YLa3B4S12 in Pm
functional: optB88-vdW
remark: doubtful: it includes the strain energy of another functional's geometry
formation energy: -1.33 eV/atom

AcOH in R-3m
functional: HSE
calculated smallest direct gap: 4.861 eV

OsFrF6 in R-3m
functional: MN15-L
calculated band gap: 2.93 eV

Ga5In3P2As6 in R3m, (0001) plane strained biaxially by -0.8%
functional: r²SCAN
remark: without LO-TO splitting
highest zone-center phonon: 365 cm-1

Al2Cu2MoV in P4mm
functional: HSE
calculated band gap: 0.00 eV

Cu2Nb in Immm, lattice parameters set to NbPd2 values
functional: GGA-PBEsol
lowest optical phonon at the zone centre (negative if imaginary): 116.1 cm⁻¹
electron-phonon coupling constant λ: 0.766
electrons' mean free path at 300 K: 3.249 nm

ZnInTlSiTe4 in I222
functional: SevenNet-0 (machine-learned potential)
formation energy: -0.28 eV/atom

Na4IrO4 in C2/m
functional: r²SCAN
magnetic moment: 0.33 μB/atom

TiSnPtS6 in P3m1
functional: rVV10
shear modulus (Hill average): 25.36 GPa
Young's modulus (Hill average): 63.82 GPa
elastic constant C11: 142.5 GPa
elastic constant C12: 40.27 GPa
elastic constant C13: 19.68 GPa

Lu2O2HF in R3m
functional: r²SCAN
volume: 12.1 Å³/atom

cubic antiperovskite Ca3GeO, uniaxial strain ∥ [001]: -0.75%
functional: HSE
lowest optical phonon at the zone centre (negative if imaginary): 106.7 cm⁻¹

GaAl3S4F4 in P3m1
functional: PET-MAD-S 1.6+D3(BJ) (machine-learned potential)
elastic constant C44: 15.03 GPa
highest zone-centre vibration of the computed cell: 822.9 cm⁻¹
energy of mixing from GaSF and AlSF in the P3m1 structure: -1.454 meV/atom
Poisson's ratio (Hill average): 0.256

Sr4N2HI in R-3m
functional: LDA (VWN)
electron effective mass: 0.72 m_e

InAlCu2Se4 in I-4
functional: PET-OMAD-S (machine-learned potential)
formation energy: -0.50 eV/atom

CuBTeSe in Cc
functional: GGA-PBEsol
remark: doubtful
mean electronic relative permittivity: 11.35
long-wavelength refractive index (mean over directions): 3.368

AlHg2AuS4 in I-42m
functional: r²SCAN
remark: doubtful: the gap is so narrow that the bands may be inverted
hole mass (harmonic mean over directions): 0.866 m_e

CaLa2SnN in P4/mmm
functional: TM
volume: 25.2 Å³/atom

InZnFe4Ti6 in I4/mmm
functional: WC
calculated band gap: 0.00 eV

Ag4SiGeO6 in Cm
functional: GGA-PBEsol
formation energy: -1.03 eV/atom

Hg2Cd2Se3Te in P3m1
functional: GGA-PBEsol
elastic constant C44: 11.72 GPa
Poisson's ratio (Hill average): 0.370
longitudinal speed of sound in a polycrystal: 3.108 km/s
transverse speed of sound in a polycrystal: 1.412 km/s
elastic Debye temperature: 152.7 K

Nb5W2 in R-3m
functional: BEEF-vdW
density of states within about 0.2 eV of the Fermi level: 1.104 states/eV per atom

AlInCu2S3Se in P1
functional: r²SCAN
hole mass (harmonic mean over directions): 0.552 m_e

Zn2Pt2LaBa in P-3m1
functional: GGA-PBEsol
lowest optical phonon at the zone centre (negative if imaginary): 57.62 cm⁻¹

KRbBr2F2 in Cmcm
functional: r²SCAN
static dielectric constant: 8.2

PbAuPr in P6_3mc
functional: optPBE-vdW
magnetic moment: 0.73 μB/atom

Sc2CF2 MXene in P-3m1, lattice parameters set to In2CF2 values
functional: rVV10
calculated band gap: 1.24 eV

Zn3Au4 in I4/mmm
functional: HSE
formation energy: -0.19 eV/atom

PdNb4 in C2/m
functional: LDA (VWN)
calculated band gap: 0.00 eV

alpha-Sn, at p = 0.5 GPa
functional: MS-B86bl
volume: 35.3 Å³/atom
observed: Sn (Fd-3m) at ambient pressure: volume 34.19 Å³/atom (diffraction)

PbSn2Si5 in P-42m, uniaxial strain ∥ [001]: -0.75%
functional: PBEsol+SOC
density of states within about 0.2 eV of the Fermi level: 0.028 states/eV per atom

PtMg2 in C2/c
functional: LDA
formation energy: -0.63 eV/atom
observed: PtMg2 (I4/mcm): formation enthalpy -196 kJ/mol (at 298 K, by solution calorimetry)

InB4P5 in Imm2
functional: HSE
volume: 13.7 Å³/atom